Computed values

When unstrained Fe3Ga (Fm-3m) is measured, the ordered moment is 2.5 μB (for Fe). When L12 Fe3Ga (biaxial ε_∥ = -2%, (001) plane) is calculated with HSE06, the density of states N(E) averaged over approximately E_F ± 0.2 eV is 0.344 states/eV per atom, the spin polarisation in the vicinity of the Fermi level is -27.41 %, the maximum local spin moment is 3.054 μB, the total energy per atom referenced to zero strain is -18.35 meV/atom and the mean in-plane normal stress in the tension-positive convention is 1.298 GPa.

When ZnNbF6 (P312, no. 149) ((0001) plane strained biaxially by +2.4%, remaining dimensions unchanged) is calculated with PBEsol, the density of states N(E) averaged over approximately E_F ± 0.2 eV is 1.643 states/eV per atom, the total energy per atom referenced to zero strain is 4.567 meV/atom and the mean in-plane normal stress in the tension-positive convention is 1.960 GPa.

We ran AM05 on HfPt4 (I4/m, no. 87) (with the lattice vectors of VPt4) and found that its density of states N(E) averaged over approximately E_F ± 0.2 eV is 0.920 states/eV per atom.

We ran OFR2 on RuRh5 (Cmmm, no. 65) and found that its density of states N(E) averaged over approximately E_F ± 0.2 eV is 1.130 states/eV per atom.

When Hf2CAl (R3m, no. 160) is calculated with PBEsol, the density of states N(E) averaged over approximately E_F ± 0.2 eV is 0.299 states/eV per atom, the mean magnitude of the group velocity on the Fermi surface is 5.241 10⁵ m/s, the polycrystalline shear modulus in the Voigt-Reuss-Hill approximation is 105.0 GPa, the E_VRH is 252.6 GPa, the single-crystal elastic constant C11 is 296.0 GPa and the single-crystal elastic constant C12 is 72.27 GPa.

We ran vdW-DF3-opt1 on Si2CGe (P3m1, no. 156) (biaxial ε_∥ = +2.4%, (0001) plane) and found that its density of states N(E) averaged over approximately E_F ± 0.2 eV is 0.188 states/eV per atom, its mean magnitude of the group velocity on the Fermi surface is 4.102 10⁵ m/s, its total energy per atom referenced to zero strain is 11.45 meV/atom and its mean in-plane normal stress in the tension-positive convention is 5.036 GPa.

When MgPt2Ni (Cmmm) (+6.75% shear strain between [010] and [100]) is calculated with LDA, the density of states N(E) averaged over approximately E_F ± 0.2 eV is 1.007 states/eV per atom, the mean magnitude of the group velocity on the Fermi surface is 3.442 10⁵ m/s and the maximum local spin moment is 0.000 μB.

When Sc2Co2MnFeGe4 (C222, no. 21) is calculated with r2SCAN (remark: not the ground state), the density of states N(E) averaged over approximately E_F ± 0.2 eV is 0.446 states/eV per atom, the spin polarisation in the vicinity of the Fermi level is -3.28 % and the maximum local spin moment is 3.392 μB.

When TlMnF6 (R-3, no. 148) (with the lattice vectors of TlCoF6) is calculated with PBEsol, the density of states N(E) averaged over approximately E_F ± 0.2 eV is 0.250 states/eV per atom, the spin polarisation in the vicinity of the Fermi level is 15.73 % and the maximum local spin moment is 2.320 μB.

When CuAg4In3 (P-6m2, no. 187) is calculated with AM05 (remark: doubtful), the density of states N(E) averaged over approximately E_F ± 0.2 eV is 0.380 states/eV per atom.

We ran LDA on Cr2In (I4/mmm, no. 139) and found that its density of states N(E) averaged over approximately E_F ± 0.2 eV is 0.883 states/eV per atom and its mean magnitude of the group velocity on the Fermi surface is 2.965 10⁵ m/s.

When Cu2GeSTe2 (Imm2, no. 44) (uniaxially strained by +3% along [001]) is calculated with r²SCAN+D3(BJ)-ATM+SOC, the density of states N(E) averaged over approximately E_F ± 0.2 eV is 0.230 states/eV per atom, the total energy per atom referenced to zero strain is 2.352 meV/atom and the stress along the uniaxial loading direction (positive for tension) is 1.087 GPa.

We ran PBEsol on LuTiGa (P4/nmm, no. 129) and found that its density of states N(E) averaged over approximately E_F ± 0.2 eV is 1.063 states/eV per atom, its polycrystalline shear modulus in the Voigt-Reuss-Hill approximation is 42.28 GPa, its E_VRH is 109.1 GPa, its single-crystal elastic constant C11 is 120.6 GPa, its single-crystal elastic constant C12 is 84.49 GPa and its single-crystal elastic constant C13 is 52.97 GPa.

We ran r2SCAN on TiCoRhCu (F-43m, no. 216) and found that its density of states N(E) averaged over approximately E_F ± 0.2 eV is 0.846 states/eV per atom, its mean magnitude of the group velocity on the Fermi surface is 2.417 10⁵ m/s, its spin polarisation in the vicinity of the Fermi level is -71.71 % and its maximum local spin moment is 1.304 μB.

Experiment gives VFe (Pm-3m) an ordered moment of 0.9 μB (for Fe, ordered alloy, sublattice average, slight atomic disorder, neutron diffraction). When VFe (P21/m) is calculated with r2SCAN (remark: not the ground state; doubtful), the density of states N(E) averaged over approximately E_F ± 0.2 eV is 0.805 states/eV per atom, the mean magnitude of the group velocity on the Fermi surface is 2.858 10⁵ m/s, the spin polarisation in the vicinity of the Fermi level is 45.70 % and the maximum local spin moment is 2.418 μB.

We ran PBEsol on Mg3GeN (Pm-3m, no. 221) and found that its density of states N(E) averaged over approximately E_F ± 0.2 eV is 0.568 states/eV per atom.

We ran HSE06 on PdAg (P-6m2, no. 187) and found that its density of states N(E) averaged over approximately E_F ± 0.2 eV is 0.311 states/eV per atom and its mean magnitude of the group velocity on the Fermi surface is 10.97 10⁵ m/s.

When Rh2PtNiAl4 (R-3m) (+4.5% shear strain between [1-100] and [0001]) is calculated with HSEsol, the density of states N(E) averaged over approximately E_F ± 0.2 eV is 0.286 states/eV per atom, the total energy per atom referenced to zero strain is -5.938 meV/atom and the σ_shear is -0.927 GPa.

We ran revTPSS on hcp Fe (P63/mmc) (+2.25% shear strain between [0001] and [1-100]) and found that its density of states N(E) averaged over approximately E_F ± 0.2 eV is 1.199 states/eV per atom, its mean magnitude of the group velocity on the Fermi surface is 3.714 10⁵ m/s, its total energy per atom referenced to zero strain is 2.948 meV/atom and its σ_shear is 4.279 GPa.

When dicalcium cuprate (Ca2CuO3) (Immm, no. 71) (+1.5% [001] uniaxial strain, lateral dimensions fixed) is calculated with HSE06, the density of states N(E) averaged over approximately E_F ± 0.2 eV is 0.089 states/eV per atom, the total energy per atom referenced to zero strain is 2.211 meV/atom and the stress along the uniaxial loading direction (positive for tension) is 3.685 GPa.

Measurements on unstrained YCo4Ga (alloy, P6/mmm) find an ordered moment of 1 μB (for Co, 293 K, neutron powder diffraction). We ran rMS-RPBEl on YCo4Ga (F-43m, no. 216) (-3% [001] uniaxial strain, lateral dimensions fixed) and found that its density of states N(E) averaged over approximately E_F ± 0.2 eV is 1.028 states/eV per atom, its spin polarisation in the vicinity of the Fermi level is -44.79 %, its maximum local spin moment is 1.183 μB, its total energy per atom referenced to zero strain is 5.421 meV/atom and its stress along the uniaxial loading direction (positive for tension) is -5.091 GPa.

We ran r2SCAN on famatinite-type Cu3AsSe4 (+1.6% [001] uniaxial strain, lateral dimensions fixed) and found that its density of states N(E) averaged over approximately E_F ± 0.2 eV is 0.282 states/eV per atom.

We ran WC on LaNiBi (P63/mmc, no. 194) (with the lattice vectors of LaNiSb) and found that its density of states N(E) averaged over approximately E_F ± 0.2 eV is 0.533 states/eV per atom and its maximum local spin moment is 0.000 μB.

We ran vdW-DF-cx on La2Ag3AuSi4 (C222, no. 21) and found that its density of states N(E) averaged over approximately E_F ± 0.2 eV is 0.258 states/eV per atom.

We ran r²SCAN+D3(BJ)-ATM on Sr2CaRuSe6 (I4/m, no. 87) and found that its density of states N(E) averaged over approximately E_F ± 0.2 eV is 0.209 states/eV per atom.

When Ir4Ni (R-3m) (-2% biaxial strain in the (0001) plane) is calculated with r2SCAN, the density of states N(E) averaged over approximately E_F ± 0.2 eV is 1.087 states/eV per atom, the total energy per atom referenced to zero strain is 27.71 meV/atom and the mean in-plane normal stress in the tension-positive convention is -17.12 GPa.

When NbRuIr2 (P4/mmm, no. 123) is calculated with HSE06, the density of states N(E) averaged over approximately E_F ± 0.2 eV is 0.427 states/eV per atom and the mean magnitude of the group velocity on the Fermi surface is 6.713 10⁵ m/s.

We ran r²SCAN+SOC on LaRh2SiAs (I4mm, no. 107) and found that its density of states N(E) averaged over approximately E_F ± 0.2 eV is 0.535 states/eV per atom.

We ran r2SCAN on HfZr2 (P6/mmm, no. 191) ((0001) plane strained biaxially by -1.5%, remaining dimensions unchanged) and found that its density of states N(E) averaged over approximately E_F ± 0.2 eV is 0.673 states/eV per atom, its mean magnitude of the group velocity on the Fermi surface is 4.112 10⁵ m/s, its total energy per atom referenced to zero strain is 8.429 meV/atom and its mean in-plane normal stress in the tension-positive convention is -4.098 GPa.

When MAX-phase niobium germanium carbide (with the lattice vectors of Nb2AuC) is calculated with r2SCAN, the density of states N(E) averaged over approximately E_F ± 0.2 eV is 0.482 states/eV per atom.

We ran r²SCAN+rVV10 on nickel trialuminide (NiAl3) (C2/m, no. 12) and found that its density of states N(E) averaged over approximately E_F ± 0.2 eV is 0.451 states/eV per atom and its mean magnitude of the group velocity on the Fermi surface is 6.751 10⁵ m/s.

We ran HSE06 on Cr3Rh (Pm-3m, no. 221) and found that its density of states N(E) averaged over approximately E_F ± 0.2 eV is 0.850 states/eV per atom and its mean magnitude of the group velocity on the Fermi surface is 5.177 10⁵ m/s.